Simulation summary

- RuLaSi2 (P21/m), substitutional Ba impurity at the La site (BaLa), substituted fraction x = 1/8: DFT-r2SCAN unit cell dimension a 4.576 Å, unit-cell parameter b 4.113 Å, unit-cell parameter c 8.421 Å, ⟨d⟩ from the doped site to its 17 NNs 3.425 Å, relative variation of the volume per atom 1.052 %
- Sn2GeSi (I212121), substitutional Sb impurity at the Sn site (SbSn) (next to 2 Ge and 2 Sn), substituted fraction x = 1/16: DFT-HSE06 (remark: doubtful: it includes the strain energy of another functional's geometry) energy of substitution 0.55 eV
- B4PAsBiSb (Pm): PET-OMAD-S (machine-learned potential) transverse elastic wave velocity in the polycrystal 3.392 km/s, θD from the mean sound velocity 447.8 K
- GaAuZr (F-43m): MS0 (remark: doubtful: it includes the strain energy of another functional's geometry) enthalpy of formation -0.78 eV atom⁻¹
- NbTiSi (P31m), substitutional Mg impurity at the Ti site (MgTi), substituted fraction x = 1/9: optB88-vdW average DOS within approximately ±0.4 eV of the Fermi level 0.589 states/eV per atom
- PtMgSi (Pnma): DFT-r2SCAN unit cell dimension a 6.529 Å, unit-cell parameter b 4.082 Å, unit-cell parameter c 7.204 Å [observed: a = 6.532, b = 4.101, c = 7.175 Å (orthorhombic TiNiSi-type, 300 K, Pnma setting, powder XRD, on the paper's own axes)]
- CrW3B4(100) surface (Imm2), 7.7 Å slab: DFT-r2SCAN surface energy per unit area 3.85 J m⁻²
- Al3AgLa12 (P4/mmm), substitutional Ge impurity at the Al site (GeAl) (site 2 of 2), substituted fraction x = 1/6: DFT-PBEsol energy of substitution -0.93 eV
- Pd3Ru3Ta2 (Pmmm), substitutional Pt impurity at the Pd site (PtPd) (next to 2 Pd, 6 Ru and 4 Ta), substituted fraction x = 1/12: r²SCAN+rVV10 average DOS within approximately ±0.4 eV of the Fermi level 0.649 states/eV per atom
- Sn2Mn3S2 (R-3m), neutral Sn vacancy (VSn) (6-fold site), 28-atom supercell, elemental reference states: DFT-r2SCAN (remark: doubtful: it includes the strain energy of another functional's geometry) formation energy E_f 1.54 eV
- Al2S3 (C2/m): DFT-HSE06 calculated energy band gap 2.66 eV [observed: Al2S3 (wurtzite): band gap = 4.1 eV (298 K)]
- Ga5Zn3 (R-3m), neutral Ga vacancy (VGa) (next to 2 Ga and 4 Zn), 32-site supercell: DFT-PBEsol average DOS within approximately ±0.4 eV of the Fermi level 0.353 states/eV per atom